{"formula": "BaCaZn2Sn2", "sg": "Imm2, No. 44", "case": "under 2 GPa pressure", "xc": "r2SCAN", "density of states within about 0.4 eV of the Fermi level [states/eV per atom]": 0.247}
{"formula": "Al3B4N6As", "sg": "R3m, No. 160", "xc": "TPSS", "density of states within about 0.4 eV of the Fermi level [states/eV per atom]": 0.061}
{"formula": "Ti3O", "sg": "R32, No. 155", "case": "under 8 GPa pressure", "xc": "r2SCAN", "density of states within about 0.4 eV of the Fermi level [states/eV per atom]": 0.640}
{"formula": "Re3Al5", "sg": "Cmmm", "case": "on the lattice of Mn3Al5", "xc": "r2SCAN", "density of states within about 0.4 eV of the Fermi level [states/eV per atom]": 0.676}
{"formula": "FeF3", "sg": "Pm-3m", "case": "spins 90° spiral", "xc": "LDA", "density of states within about 0.4 eV of the Fermi level [states/eV per atom]": 0.514, "largest spin moment on one atom [μB]": 3.312, "energy relative to the parallel start [meV per Fe atom]": -7.685, "experiment": "FeF3 (Fd-3m): ordered moment 3.32 μB (for Fe, by neutron scattering)"}
{"formula": "TaW3S7Te", "sg": "P3m1, No. 156", "xc": "r2SCAN+rVV10", "density of states within about 0.4 eV of the Fermi level [states/eV per atom]": 0.201}
{"formula": "Mn5Si3", "sg": "P63/mcm, No. 193", "case": "ε_biax = +1% in the (0001) plane, all other strains zero", "xc": "r2SCAN", "remark": "doubtful: the average over energy may be far from the value at the Fermi level itself, and can even change the other way", "density of states within about 0.4 eV of the Fermi level [states/eV per atom]": 0.958}
{"formula": "TaPt3Se8", "sg": "C2/m, No. 12", "case": "uniaxially strained by -0.8% along [001]", "xc": "r2SCAN", "density of states within about 0.4 eV of the Fermi level [states/eV per atom]": 0.258}
{"formula": "NbWCr4", "sg": "Pmma, No. 51", "xc": "r2SCAN", "density of states within about 0.4 eV of the Fermi level [states/eV per atom]": 1.142}
{"formula": "Ca2Sc3O6", "sg": "C2/m", "xc": "r2SCAN", "density of states within about 0.4 eV of the Fermi level [states/eV per atom]": 0.262, "shear modulus (Hill average) [GPa]": 86.84, "Young's modulus (Hill average) [GPa]": 214.2, "Poisson's ratio (Hill average)": 0.233, "longitudinal speed of sound in a polycrystal [km/s]": 8.261, "transverse speed of sound in a polycrystal [km/s]": 4.872}
{"formula": "NbSi6C3Ge4", "sg": "R3m", "xc": "SOGGA", "density of states within about 0.4 eV of the Fermi level [states/eV per atom]": 0.266}
{"formula": "AuSbAs", "sg": "P213, No. 198", "case": "constrained to the AuBiAs lattice", "xc": "r2SCAN+SOC", "density of states within about 0.4 eV of the Fermi level [states/eV per atom]": 0.413}
{"formula": "InB5P3As3", "sg": "Cm, No. 8", "case": "+4.5% [100]/[010] shear strain", "xc": "GFN1-xTB (tight binding)", "remark": "doubtful: it relaxed to a cell whose proportions differ from the given one's by over 8%", "density of states within about 0.4 eV of the Fermi level [states/eV per atom]": 0.221, "energy relative to the unstrained cell [meV/atom]": 5.952, "shear stress [GPa]": 2.868}
{"formula": "BaSrMg5Hg5", "sg": "Pmmm, No. 47", "xc": "r2SCAN", "density of states within about 0.4 eV of the Fermi level [states/eV per atom]": 0.479}
{"formula": "PdCrO4", "sg": "Cmmm, No. 65", "case": "ferromagnetic alignment", "xc": "AM05", "density of states within about 0.4 eV of the Fermi level [states/eV per atom]": 0.456, "spin polarisation near the Fermi level [%]": 30.60, "largest spin moment on one atom [μB]": 1.178}
{"formula": "LaMnRuP2", "sg": "C2, No. 5", "xc": "PBEsol", "density of states within about 0.4 eV of the Fermi level [states/eV per atom]": 0.625, "energy relative to the I-4m2 order [meV/atom]": -19.65}
{"formula": "Ta2NbMo3", "sg": "I4/mmm, No. 139", "case": "ε_biax = -2.25% in the (001) plane, all other strains zero", "xc": "PBEsol", "density of states within about 0.4 eV of the Fermi level [states/eV per atom]": 0.654, "energy relative to the unstrained cell [meV/atom]": 32.49, "mean in-plane stress, positive in tension [GPa]": -14.46}
{"formula": "Hf4CO", "sg": "I41md", "xc": "r2SCAN", "density of states within about 0.4 eV of the Fermi level [states/eV per atom]": 0.377}
{"formula": "Ta3NbMo2", "sg": "I4/mmm", "case": "-0.5% biaxial strain in the (001) plane", "xc": "SG4", "density of states within about 0.4 eV of the Fermi level [states/eV per atom]": 0.973, "energy relative to the unstrained cell [meV/atom]": 1.018, "mean in-plane stress, positive in tension [GPa]": -1.688}
{"formula": "tetragonal bilayer strontium ruthenate", "case": "(110) plane strained biaxially by -1%", "xc": "HSE06", "density of states within about 0.4 eV of the Fermi level [states/eV per atom]": 0.167, "spin polarisation near the Fermi level [%]": -95.84, "largest spin moment on one atom [μB]": 1.256}
{"formula": "Au3AgIn3Sb2", "sg": "F222, No. 22", "xc": "HSE06", "density of states within about 0.4 eV of the Fermi level [states/eV per atom]": 0.264}
{"formula": "PdTa2O6", "sg": "Cmmm, No. 65", "xc": "LAK", "density of states within about 0.4 eV of the Fermi level [states/eV per atom]": 0.413}
{"formula": "TaW3Se8", "sg": "P-6m2, No. 187", "xc": "HSE06+D3(BJ)", "density of states within about 0.4 eV of the Fermi level [states/eV per atom]": 0.149}
{"formula": "Sn3Pb3C4Ge2", "sg": "Pmm2, No. 25", "xc": "HSE06", "density of states within about 0.4 eV of the Fermi level [states/eV per atom]": 0.096}